When NbHf3N4 (Pmm2, No. 25) is calculated with r2SCAN, the average volume per atom is 11.6 Å³ per atom.

Experiment gives unstrained Ta (Im-3m) a volume of 18.01 Å³/atom (diffraction). When Ta (tantalum) (Im-3m, No. 229) (+2% uniaxial strain along [001]) is calculated with BEEF-vdW, the average volume per atom is 18.4 Å³ per atom.

When Cu3AsS4 (I-42m) (+3% uniaxial strain along [100]) is calculated with MACE-MPA-0 (machine-learned potential), the minimum optical phonon frequency ω_min at the Γ point (imaginary modes negative) is 76.84 cm⁻¹.

When In2Ga3P3Bi2 (R3m) is calculated with PBEsol, the single-crystal elastic constant C33 is 102.5 GPa, the single-crystal elastic constant C44 is 17.77 GPa, the isotropic Poisson ratio (VRH) is 0.324, the longitudinal wave velocity of the polycrystalline aggregate is 3.761 km s⁻¹, the polycrystalline transverse sound velocity is 1.920 km s⁻¹ and the Θ_D (elastic) is 214.7 K.

When Sn2TlRbCl6 (R3, No. 146) is calculated with HSE06, the average volume per atom is 36.3 Å³ per atom.

When K2CsF3 (P-3m1, No. 164) is calculated with N12, the minimum optical phonon frequency ω_min at the Γ point (imaginary modes negative) is 60.89 cm⁻¹.

Experimentally, unstrained AlN (wurtzite, P63mc) has a refractive index of 2.15 (300 K, infrared). We ran HSE06+BSE on cubic aluminum nitride (F-43m, No. 216) (+3% biaxial strain in the (001) plane, other dimensions held) and found that its refractive index at λ = 589 nm from the Bethe–Salpeter equation is 2.326.

We ran PBEsol on InLuOSe2 (P4/nmm, No. 129) and found that its calculated minimum direct band gap is 0.532 eV.